Simulation summary

Pb3GeTe4 in #8, at 3 GPa / GLLB-SC / computed energy band gap 1.07 eV
In5Sn intermetallic in #155, -2% biaxial strain in the (0001) plane / PBE+SOC (remark: doubtful: the k-mesh, or the interpolation on it, may be too coarse) / mean density of states in a window of roughly ±0.2 eV centred on EF 0.548 states/eV per atom
WS2 in P63/mmc, -1.2% biaxial strain in the (0001) plane / optB86b-vdW / ΔE vs. the undeformed cell 5.079 meV atom⁻¹ / average of the two in-plane principal stresses (tension taken as positive) -3.708 GPa
CdZn3Te4 (cadmium zinc telluride) in #8, -2.25% biaxial strain in the (001) plane, other dimensions held / WC / directionally averaged hole effective mass (harmonic mean) 0.194 m_0 / ΔE vs. the undeformed cell 10.82 meV atom⁻¹ / average of the two in-plane principal stresses (tension taken as positive) -2.686 GPa
W4Se7Te in #156 / GFN1-xTB (tight binding) / lowest optical phonon frequency at Γ (imaginary shown as negative) 16.35 1/cm
Sb4SeTe5 in #1, -1% biaxial strain in the (010) plane / r²SCAN / computed energy band gap 0.20 eV
HfZrO4 (hafnium zirconium oxide) in #88, +1.6% uniaxial strain along [001] / GGA-PBE / me* 0.90 m_0
Ti2W5 in Fmmm / r²SCAN / mean density of states in a window of roughly ±0.2 eV centred on EF 0.782 states/eV per atom
Ga2SeS, atomically thin sheet / GGA-PBEsol / average two-dimensional elastic modulus E2D 75.78 N/m
TaNbTe8 (tantalum niobium telluride) in #89 / GGA-PBEsol / lowest optical phonon frequency at Γ (imaginary shown as negative) 56.07 1/cm
MgHgBi intermetallic in #216 / SevenNet-0 (machine-learned potential) / E_form -0.06 eV/atom
GeSi2 in #8 / GGA-PBEsol / directionally averaged hole effective mass (harmonic mean) 0.172 m_0
MnFe4Ni11 in Cm / GGA-PBE / V/N 11.3 A^3/atom
ZnGaAlSe4 in I-4, at 1 GPa / r²SCAN / V/N 23.7 A^3/atom
α-Sn / CHGNet 0.3.0 (machine-learned potential) / V/N 36.9 A^3/atom; vs experiment: volume = 34.19 Å³/atom (diffraction)
zinc-blende SiGe, +5.4% shear strain between [110] and [001] / GGA-PBE / ΔE vs. the undeformed cell 13.44 meV atom⁻¹ / shear stress σs 3.600 GPa
Fe7Co intermetallic in #229, +2.4% biaxial strain in the (001) plane / PET-OMat-S (machine-learned potential) / V/N 11.8 A^3/atom
AlAgTe2 (aluminum silver telluride) in #113 / LAK (remark: doubtful: it includes the strain energy of another functional's geometry) / E_form -0.12 eV/atom
PbMnAs2 (lead manganese arsenide) in #160, at 4 GPa / GGA-PBEsol (remark: doubtful) / V/N 24.2 A^3/atom
thiospinel CuIr2S4 / PET-OMat-S (machine-learned potential) / V/N 17.4 A^3/atom; vs experiment: volume = 17.05 Å³/atom (295 K, diffraction)
Zr3TiN2 (zirconium titanium nitride) in #6, +2.4% biaxial strain in the (010) plane, other dimensions held / GGA-PBEsol / mean nearest-neighbor separation 2.203 Å / d_min(Ti–first shell) 2.103 Å / distance from Ti to its farthest first-shell neighbor 2.169 Å
YNbO4 (yttrium niobium oxide) in #14, +2.4% uniaxial strain along [001], other dimensions held / GGA-PBE / mean nearest-neighbor separation 2.030 Å / d_min(Nb–first shell) 1.951 Å / distance from Nb to its farthest first-shell neighbor 2.091 Å
TbNi4Pb6 intermetallic in #121 / GGA-PBE / E_form -0.01 eV/atom
WMoS2Se2 in #156, +1.2% biaxial strain in the (0001) plane / GFN1-xTB (tight binding) / lowest optical phonon frequency at Γ (imaginary shown as negative) 21.20 1/cm
KH3F4 in #167, +1.5% uniaxial strain along [1-100] / GGA-PBE / mean transverse strain ε_trans -0.808 %
HfZrTi2Se8 (hafnium zirconium titanium selenide) in #25 / LDA+U / computed energy band gap 0.15 eV
Ta2HfSi6 in C222 / r2SCAN+rVV10 / mean density of states in a window of roughly ±0.2 eV centred on EF 0.198 states/eV per atom
Zr2SiN3 in #164 / rev-vdW-DF2 (remark: doubtful: the average over energy may be far from the value at the Fermi level itself, and can even change the other way) / mean density of states in a window of roughly ±0.2 eV centred on EF 0.352 states/eV per atom
CaZn3O4 (calcium zinc oxide) in #38 / GGA-PBEsol (remark: doubtful) / average electronic part of the relative permittivity 4.436 / n_avg (long-wavelength limit, mean over directions) 2.106
TaWMoP3 (tantalum tungsten molybdenum phosphide) in #156 / revPBE / mean density of states in a window of roughly ±0.2 eV centred on EF 0.431 states/eV per atom
GeSi2O6 in C222 / GGA-PBE / mass density 2.793 g cm⁻³ / mean nearest-neighbor separation 1.636 Å / unit-cell parameter a 5.162 Å / b lattice parameter 9.096 Å / c lattice constant 5.693 Å / mean distance d_avg of the 4 nearest atoms from the Ge site 1.744 Å
PdCoSi4 (palladium cobalt silicide) in #123, +2.25% biaxial strain in the (001) plane, other dimensions held / PET-OMAD-S (machine-learned potential) / ΔE vs. the undeformed cell 13.30 meV atom⁻¹ / average of the two in-plane principal stresses (tension taken as positive) 6.429 GPa